Calculated properties

compound; symmetry; case; method; result; measured
SrCa3Zn2N4; Amm2; +0.75% biaxial strain in the (001) plane; SevenNet-0 (machine-learned potential); V/N 17.4 Å³/atom; -
tetragonal barium titanate; P4mm, No. 99; -1.5% biaxial strain in the (100) plane; revPBE; hole eff. mass (directional harmonic avg.) 1.144 m0; -
SnSi2O6; C222, No. 21; +0.8% biaxial strain in the (001) plane; DFT-PBEsol; "elastic strain energy 0.560 meV per atom; mean in-plane stress (negative in compression) 0.725 GPa"; -
Hf3V2; P3m1, No. 156; on the lattice of Hf3Ta2; DFT-PBEsol; "electronic DOS in a window of about ±0.2 eV centered on the Fermi energy 1.488 states/eV per atom; spin polarization near the Fermi level 16.76 %; largest single-site spin moment (m_max) 0.985 Bohr magnetons"; -
lanthanum ferrite; Pm-3m, No. 221; -; DFT-PBEsol; "electronic DOS in a window of about ±0.2 eV centered on the Fermi energy 0.460 states/eV per atom; spin polarization near the Fermi level -60.96 %; largest single-site spin moment (m_max) 2.311 Bohr magnetons"; LaFeO3 (Pnma): ordered moment 4 μB (for Fe, 290 K, neutron powder diffraction)
MoPd2NiGe2; P-4m2; -; DFT-PBEsol; heat of formation -0.19 eV/atom; -
VPt3Se8; P-3m1, No. 164; -; PBE+D3(BJ); net magnetic moment μ 0.14 μB/atom; -
InAlAsBi; Pmm2; -; DFT-PBEsol; "unit-cell parameter a 4.342 Å; b lattice parameter 4.413 Å; unit-cell edge length c 6.223 Å; density 5.929 g/cm3; mean nearest-neighbour distance 2.611 Å; shortest As–neighbor distance in the first coordination shell 2.530 Å"; -